DFT results

Crystal & Space group & System & Method & Remark & Result & measured \\
\hline
α-Gd & - & - & AM05 & - & bulk modulus K 36 GPa & bulk modulus = 37.9 GPa (hexagonal) \\
huanzalaite (MgO$_4$W) & - & - & r2SCAN+rVV10 & - & bulk modulus K 155 GPa & bulk modulus = 160 GPa (wolframite, powder, high-pressure x-ray diffraction) \\
chalcopyrite CuGaTe$_2$ & I$\bar{4}$2d & - & BLYP & - & atomic volume 30.4 Å³/atom & - \\
α-B$_3$BiO$_6$ & C2 & - & GGA-PBEsol & - & total (electronic + ionic) dielectric constant 8.4 & static permittivity = 13.8 (α, single crystal, 298 K, eps33 component, constant stress, impedance method) \\
3R-AlCuO$_2$ & - & - & HSE & - & calculated smallest valence-to-conduction band separation at the same k-point 3.99 eV & - \\
orthorhombic CCuNS & Pbca & structure relaxed at the r²SCAN level & DD-r2SCANH with spin-orbit coupling & - & calculated bandgap energy 4.22 eV & CCuNS (beta, hexagonal (rhombohedral), R3m): band gap = 3.6 eV (powder, UV-visible absorption) \\
Ca2MgSi2O7 & P-421m & on the r2SCAN+rVV10 structure & r²SCAN & - & electronic part of the relative permittivity (ε$_{el}$) 2.76 & - \\
scacchite (MnCl2) & R-3m & - & r2SCAN+D4 & in its own antiferromagnetic order & net magnetic moment μ 0.00 μ_B/atom & - \\
hexagonal Gd$_5$Si$_3$ & P6$_3$/mcm & - & r²SCAN & - & cohesive energy per atom 4.99 eV atom⁻¹ & - \\
TlAgTe2 & I-4m2 & - & GGA-PBE & - & a 3.570 Å; lattice constant c 18.983 Å & a = 3.92, c = 15.22 Å (diffraction) \\
monoclinic Ga$_2$S$_3$ & - & - & B3LYP & - & atomic volume 23.6 Å³/atom & volume = 21.34 Å³/atom (294 K, diffraction) \\
tetragonal BaMn$_2$Sb$_2$ & I4/mmm & - & LDA & - & calculated bandgap energy 0.00 eV & band gap = 0.41 eV (tetragonal ThCr2Si2-type, four-probe electrical resistivity) \\